DFT results

We ran GGA-PBE on Fe2Co3Ga (P4/mmm) and found that its density of states within about 0.4 eV of the Fermi level is 0.549 states/eV per atom, its spin polarisation near the Fermi level is -33.19 % and its largest spin moment on one atom is 2.799 μB.

When an O atom occupying a N lattice site (site 4 of 4) in Mo3 N4 Ta3 (P4mm, No. 99) (12.5% O) is calculated with GGA-PBE, the density of states within about 0.4 eV of the Fermi level is 0.345 states/eV per atom.

When Ga2B2N2SbAs (Pm) is calculated with vdW-DF-cx, the density of states within about 0.4 eV of the Fermi level is 0.059 states/eV per atom.

When MnCo2Ge (Fm-3m) is calculated with r²SCAN, the density of states within about 0.4 eV of the Fermi level is 0.358 states/eV per atom and the largest spin moment on one atom is 3.177 μB. Experimentally, MnCo2Ge (Fm-3m) has an ordered moment of 3.25 μB (for Mn, XMCD).

We ran GGA-PBE on a Ga atom occupying a Zn lattice site (next to 3 Sn and 7 Zn) in Sn1 Zn3 (Pmmn, No. 59) (4.17% Ga) and found that its density of states within about 0.4 eV of the Fermi level is 0.359 states/eV per atom.

We ran GGA-PBE on Ag substituting for Ti (next to 4 Ge, 2 Si and 6 Ti) in TiVSiGe (Pmm2) (1 in 8) and found that its density of states within about 0.4 eV of the Fermi level is 0.767 states/eV per atom.

When Te (Pm-3m, No. 221) is calculated with DFT-LDA, the density of states within about 0.4 eV of the Fermi level is 0.581 states/eV per atom.

When an In atom occupying a Bi lattice site (site 1 of 2) in Bi1 Pt1 Sb1 (R3, No. 146) (12.5% In) is calculated with r2SCAN+rVV10, the density of states within about 0.4 eV of the Fermi level is 0.329 states/eV per atom.